Task: estimate the GGA-PBEsol result for Nb2SnO6 (P-3m1) (at p = 2 GPa).
Answer: atomic volume 11.1 Å³/atom
When Nb2SnO6 (C2/c) at ambient pressure is measured, the volume is 12.87 Å³/atom (diffraction).